DFT results

We ran TASK on the (11$\bar{2}$0) Ca$_{2}$LaN$_{2}$ surface (space group R$\bar{3}$m, rhombohedral) (3.7 Å film) and found that its density of states within about 0.2 eV of the Fermi level is 0.224 states/eV per atom.

When the (10$\bar{1}$0) Hf$_{6}$AuAs$_{2}$ surface (space group P$\bar{6}$2m, hexagonal) (6.4 Å film) is calculated with SOGGA, the density of states within about 0.2 eV of the Fermi level is 1.140 states/eV per atom.

We ran DFT-HSE06 on SrIr$_{2}$Si$_{2}$ (space group I4/mmm, tetragonal) and found that its density of states within about 0.2 eV of the Fermi level is 0.212 states/eV per atom.

When the (010) CrGa$_{2}$Sb$_{2}$ surface (space group Ibam, orthorhombic) (5.8 Å film) is calculated with TASK, the density of states within about 0.2 eV of the Fermi level is 0.292 states/eV per atom and the largest spin moment on one atom is 3.450 μB.

When AgCu$_{9}$ (space group P4/m, tetragonal) is calculated with SOGGA, the density of states within about 0.2 eV of the Fermi level is 0.294 states/eV per atom.

When the (110) VTiSi$_{4}$ surface (space group F222, orthorhombic) (8.1 Å film) is calculated with DFT-r2SCAN, the density of states within about 0.2 eV of the Fermi level is 0.583 states/eV per atom.

When the (311) surface of BaBi3 (space group Pm-3m) (6.1 Å film) is calculated with DFT-HSE06, the density of states within about 0.2 eV of the Fermi level is 0.308 states/eV per atom.

When the (11$\bar{2}$0) MgLaNi$_{2}$Ga$_{2}$ surface (space group P$\bar{3}$m1, trigonal) (6.3 Å film) is calculated with HSE12s, the density of states within about 0.2 eV of the Fermi level is 0.703 states/eV per atom.

We ran DFT-r2SCAN on the (010) Ta$_{3}$MoAs$_{3}$P surface (space group Cm, monoclinic) (8.4 Å film) and found that its density of states within about 0.2 eV of the Fermi level is 0.486 states/eV per atom.

We ran DFT-r2SCAN on CsSmS$_{2}$ (space group R$\bar{3}$m, rhombohedral) (remark: doubtful: the average over energy may be far from the value at the Fermi level itself, and can even change the other way) and found that its density of states within about 0.2 eV of the Fermi level is 0.649 states/eV per atom.

When the (100) Y$_{4}$SiSe$_{3}$ surface (space group I4/mmm, tetragonal) (5.7 Å film) is calculated with DFT-r2SCAN (remark: doubtful), the density of states within about 0.2 eV of the Fermi level is 0.375 states/eV per atom.

We ran PBEsol+D3 on the (010) surface of CuPS (space group Pnma) (8.8 Å film) and found that its density of states within about 0.2 eV of the Fermi level is 0.346 states/eV per atom.

When ScTa$_{4}$Fe$_{5}$ (space group P4/mmm, tetragonal) is calculated with DFT-PBEsol, the density of states within about 0.2 eV of the Fermi level is 0.729 states/eV per atom, the spin polarisation near the Fermi level is 67.26 % and the largest spin moment on one atom is 1.130 μB.

When a (001) film of V$_{2}$W$_{5}$ (about 14 Å thick ({310} on the underlying cubic axes), with Mo for the outermost W) is calculated with DFT-r2SCAN, the density of states within about 0.2 eV of the Fermi level is 0.578 states/eV per atom.

We ran optB88-vdW on a (10-10) film of ScRuIn (about 11 Å thick (on the ordered crystal's own axes)) and found that its density of states within about 0.2 eV of the Fermi level is 0.719 states/eV per atom.

When HfPdNiAl (space group P6$_{3}$mc, hexagonal) is calculated with DFT-r2SCAN, the density of states within about 0.2 eV of the Fermi level is 0.554 states/eV per atom.

When the (100) thallium nickelate surface (space group Pnma, orthorhombic) (5.3 Å film) is calculated with DFT-PBEsol, the density of states within about 0.2 eV of the Fermi level is 0.451 states/eV per atom, the spin polarisation near the Fermi level is 42.46 % and the largest spin moment on one atom is 0.552 μB.

We ran DFT-r2SCAN on the (110) ordered Sr$_{1.5}$Ca$_{0.5}$Zn surface (space group P4/mmm, tetragonal) (5.5 Å film) (remark: doubtful) and found that its density of states within about 0.2 eV of the Fermi level is 0.869 states/eV per atom.

We ran r²SCAN+rVV10 on AlB2-type chromium diboride (space group P6/mmm, hexagonal) and found that its density of states within about 0.2 eV of the Fermi level is 0.428 states/eV per atom, its mean Fermi velocity is 3.517 10⁵ m/s, its spin polarisation near the Fermi level is 61.92 % and its largest spin moment on one atom is 2.014 μB. Measurements on it find an ordered moment of 0.5 μB (hexagonal C32 (AlB2-type), single crystal, for Cr, neutron scattering).

When the (001) ScZrGe surface (space group P4/nmm, tetragonal) (22.5 Å film) is calculated with rev-vdW-DF2, the density of states within about 0.2 eV of the Fermi level is 0.731 states/eV per atom.

When a (110) film of TiCo$_{2}$Si (about 8 Å thick, with Ni for the outermost Co) is calculated with DFT-HSE06, the density of states within about 0.2 eV of the Fermi level is 0.141 states/eV per atom and the spin polarisation near the Fermi level is 33.12 %.

We ran DFT-r2SCAN on the (100) UCuPO surface (space group P4/nmm, tetragonal) (5.6 Å film) and found that its density of states within about 0.2 eV of the Fermi level is 0.244 states/eV per atom, its spin polarisation near the Fermi level is 40.85 % and its largest spin moment on one atom is 2.117 μB.

When the (110) ordered Hf$_{0.2}$Zr$_{0.8}$Zn surface (space group P4/mmm, tetragonal) (4.6 Å film) is calculated with DFT-HSE06, the density of states within about 0.2 eV of the Fermi level is 0.529 states/eV per atom.

When the (110) surface of Mg4RhNi (space group P4/mmm) (11.0 Å film) is calculated with DFT-r2SCAN, the density of states within about 0.2 eV of the Fermi level is 0.441 states/eV per atom.

We ran BLYP on AuAsTe$_{4}$ (space group C2/m, monoclinic) and found that its density of states within about 0.2 eV of the Fermi level is 0.512 states/eV per atom.

When the (110) PdCrO$_{4}$ surface (space group I4$_{1}$md, tetragonal) (8.9 Å film) is calculated with optB88-vdW, the density of states within about 0.2 eV of the Fermi level is 0.339 states/eV per atom, the spin polarisation near the Fermi level is 28.31 % and the largest spin moment on one atom is 1.720 μB.

We ran DFT-PBEsol on GaGe$_{2}$Sb (space group I$\bar{4}$2d, tetragonal) and found that its density of states within about 0.2 eV of the Fermi level is 0.034 states/eV per atom.

We ran DFT-PBEsol on the (101) Ta$_{5}$Pd surface (space group P4/mmm, tetragonal) (12.4 Å film) and found that its density of states within about 0.2 eV of the Fermi level is 0.879 states/eV per atom.

When α-molybdenum monoboride is calculated with DFT-r2SCAN, the density of states within about 0.2 eV of the Fermi level is 0.320 states/eV per atom.

We ran DFT (LDA) on the (110) TiCo$_{2}$Sn surface (space group P4/mmm, tetragonal) (4.3 Å film) (remark: doubtful) and found that its density of states within about 0.2 eV of the Fermi level is 0.807 states/eV per atom.

When the (001) AgIn$_{4}$ surface (space group I4/m, tetragonal) (7.3 Å film) is calculated with N12 (remark: doubtful: the cell's symmetry or starting geometry may have kept it from a lower structure), the density of states within about 0.2 eV of the Fermi level is 0.530 states/eV per atom.

When the (010) ScNiGa$_{2}$ surface (space group Cmcm, orthorhombic) (9.5 Å film) is calculated with DFT-r2SCAN, the density of states within about 0.2 eV of the Fermi level is 0.551 states/eV per atom.